Calculated properties

r2SCAN+D3(BJ) gives triclinic C6F8O4 [P-1] (at 6 GPa) a calculated smallest direct gap of 3.453 eV.
rev-vdW-DF2 gives trigonal W2SSeTe2 [P3m1] a calculated smallest direct gap of 0.371 eV.
SOGGA11 predicts that monoclinic C8H6S2 [P21/c] has a calculated smallest direct gap of 2.747 eV.
M06-HF gives Mg2C [Fm-3m] a calculated smallest direct gap of 6.213 eV.
HSE06 gives monoclinic Li4Sr4As3P [Pm] (at 1 GPa) a calculated smallest direct gap of 1.727 eV and a hole mass (harmonic mean over directions) of 0.329 m_e.
evGW0@r2SCAN predicts that C2F4 [P21/c] (at 4 GPa) has a calculated smallest direct gap of 9.656 eV.
HSE06 gives tetragonal AgCuHgSnTe4 [I-4] (+3% uniaxial strain along [100], other dimensions held) a calculated smallest direct gap of 0.158 eV.
HSE06 gives trigonal Sn4Si3Ge [P3m1] (-0.75% biaxial strain in the (0001) plane) a calculated smallest direct gap of 0.874 eV, an energy relative to the unstrained cell of 1.592 meV/atom and a mean in-plane stress, positive in tension of -1.189 GPa.
HSE06 predicts that monoclinic La2C2As4ClF [Pm] has a calculated smallest direct gap of 1.459 eV.
DD-PBE0 gives C34H22S4 [C2/m] (remark: doubtful: the k-mesh, or the interpolation on it, may be too coarse) a calculated smallest direct gap of 1.659 eV.
evGW0@r2SCAN gives Hg2TeS [P1] a calculated smallest direct gap of 1.446 eV.
DD-RSH-CAM predicts that monoclinic Ta2O5 [C2/m] (-2.25% biaxial strain in the (010) plane, other dimensions held) has a calculated smallest direct gap of 6.467 eV. Experiment gives unstrained Ta2O5 (Amm2) a band gap of 4.0 eV (powder, diffuse reflectance).